Simulation summary

At the PBEsol level, a neutral B interstitial in Mg5Pd4In4 (P-1) (26-atom cell) shows an average DOS within approximately ±0.4 eV of the Fermi level of 0.325 states/eV per atom. According to PBEsol, tetragonal NiCoAl5 (P4/mmm) has a mean atomic volume of 14 Å3/atom. According to TASK, the point defect Zr_Hf in tetragonal Hf2Pd9Sn (P4/mmm) (sublattice concentration 1/4) has an average DOS within approximately ±0.4 eV of the Fermi level of 0.155 states/eV per atom. According to r2SCAN+SOC, the point defect Y_Au^{×} in monoclinic Y2AuZn5 (P21/m) (vs. pure elements, 32 atoms/cell) (remark: doubtful: it includes the strain energy of another functional's geometry) has an energy of formation of 2.9 eV. At the PET-OMat-S (machine-learned potential) level, the point defect Xe_i^{×} in tetragonal FeCo2Al4 (I4/mmm) (vs. pure elements, 28 atoms/cell) shows an energy of formation of 6.5 eV. At the N12-SX level, monoclinic Pt3SeS5 (Cm) (remark: doubtful) shows a hole effective mass mh* harmonically averaged over directions of 1.199 m_e. According to r2SCAN+D3(BJ)-ATM, the point defect Bi_Sn in rhombohedral Sr2SnI6 (R-3m) (sublattice concentration 1/4) (remark: doubtful: the moment doesn't fit the electron count, so bands are partly filled on this k-mesh) has a total spin magnetic moment of the cell of 0.778 μ_B and a largest on-site spin moment of 0.366 μ_B. According to HSE06, the (100) surface of GaAl4P4As (Imm2) (7.8 Å film) has a conduction band minimum below the vacuum level of 4.0 eV. At the r²SCAN level, the point defect Ir_i^{×} in tetragonal La2Ir4Sn3Ge (P-4m2) (vs. pure elements, 30 atoms/cell) shows an energy of formation of 1.1 eV. At the HSE06 level, the point defect V_S^{×} (site 2 of 8) in trigonal MgHg4Zn3S8 (P3m1) (vs. pure elements, 48 atoms/cell) (remark: doubtful: it includes the strain energy of another functional's geometry) shows an energy of formation of 2.8 eV. At the r²SCAN level, the point defect Zr_Y in tetragonal Y4ScSe4 (I4/m) (sublattice concentration 1/16) shows an average DOS within approximately ±0.4 eV of the Fermi level of 0.621 states/eV per atom. According to TM, the point defect Sn_Al in tetragonal UPd5Al2 (I4/mmm) (25% Sn doping) has an average DOS within approximately ±0.4 eV of the Fermi level of 0.689 states/eV per atom, an electron spin polarization in an energy window around EF of 63.56 %, a total spin magnetic moment of the cell of 4.567 μ_B and a largest on-site spin moment of 2.232 μ_B. According to MACE-MPA-0 (machine-learned potential), monoclinic Ba2Zn4Si3GeO14 (Pm) has a bulk elastic modulus of 87 GPa. At the r2SCAN+SOC level, the point defect Sc_Au in B11 TiAu (sublattice concentration 1/16) shows an average DOS within approximately ±0.4 eV of the Fermi level of 0.663 states/eV per atom. According to HSE06, monoclinic Na6P2SbSe7 (Cm) (middle one of the dopant pairs) (remark: doubtful: it includes the strain energy of another functional's geometry) has a pairwise interaction energy ΔE_int (positive = repulsive) of -0.521 eV. According to r2SCAN+D3(BJ)-ATM+SOC, the point defect Sn_Al (next to 8 Al and 4 Rh) in hexagonal Rh2Al5 (P63/mmc) (sublattice concentration 1/20) has an average DOS within approximately ±0.4 eV of the Fermi level of 0.209 states/eV per atom. At the AM05 level, orthorhombic La3Ru (Pnma) shows an average DOS within approximately ±0.4 eV of the Fermi level of 1.139 states/eV per atom. At the r²SCAN level, the point defect Pd_Pt in tetragonal MgTiIrPt (I-4m2) (sublattice concentration 1/8) shows a lattice parameter a of 4.174 Å, a c-axis lattice parameter of 6.894 Å, an average distance from the dopant site to its 12 nearest neighbors of 2.787 Å and a ΔV/V (per-atom volumes) of 0.028 %. According to HISS, the (001) surface of UPb2TeO8 (P21/c) (11.9 Å film) has a theoretical lowest direct bandgap of 4.449 eV. According to rVV10, Mo4S2Se3Te3 (P1) (remark: doubtful: it relaxed to a cell whose proportions differ from the given one's by over 8%) has a theoretical max. energy gap near EF of 0.662 eV and a theoretical energy of the lowest unoccupied state relative to the highest occupied state of 0.662 eV. According to PBEsol, the point defect Al_Nb^{×} in triclinic TiAlNb2C4 (P-1) (vs. pure elements, 32 atoms/cell) has an energy of formation of 2.5 eV. When Pd5HgSe (P4/mmm) is measured, a = 4.013, c = 7.039 Å (powder XRD). According to r²SCAN, tetragonal Pd5HgSe (P4/mmm) has a lattice parameter a of 4.038 Å and a c-axis lattice parameter of 7.116 Å. At the LDA level, Ta substituting for In in CuInTe2 (I-42d) (1 in 8) (remark: doubtful: it includes the strain energy of another functional's geometry) shows a ΔE_sub of 2.8 eV. According to HSEsol, the point defect V_N^{×} (next to 6 Nb) in orthorhombic TaNb7N5 (Amm2) (26-atom supercell) has an average DOS within approximately ±0.4 eV of the Fermi level of 0.467 states/eV per atom. According to r²SCAN, the point defect V_W^{×} (site 2 of 5) in triclinic Ta2W5MoN8 (P1) (32-atom supercell) has an average DOS within approximately ±0.4 eV of the Fermi level of 0.356 states/eV per atom. At the PBEsol level, hexagonal ZrNbW2N4 (P-6m2) shows an average DOS within approximately ±0.4 eV of the Fermi level of 0.279 states/eV per atom. At the HSE06 level, orthorhombic BaAg5Ga2 (Immm) shows an average DOS within approximately ±0.2 eV of the Fermi level of 0.374 states/eV per atom. According to optB88-vdW, a (101)-oriented surface of tetragonal Mo4BSi (P4/mcc) (thickness t = 9.2 Å) has a theoretical band gap of 0.0 eV. At the WC level, a (111)-oriented surface of cubic tricopper silicide (Pm-3m) (thickness t = 10.4 Å) shows a WF of 4.9 eV. At the PET-MAD-S 1.6 (machine-learned potential) level, the point defect V_Cu^{×} (7-fold site) in monoclinic Sc3Cu7Zn2 (C2/m) (vs. pure elements, 36 atoms/cell) shows an energy of formation of 1.4 eV. According to PBEsol, the point defect Au_Mg in cubic Rb2MgMnF6 (Fm-3m) (sublattice concentration 1/4) has a ΔE_sub of 8.0 eV. At the r²SCAN level, Zn substituting for Pd (next to 2 In and 10 Pd) in Pd5In (R32) (1 in 20) shows a ΔE_sub of -0.8 eV.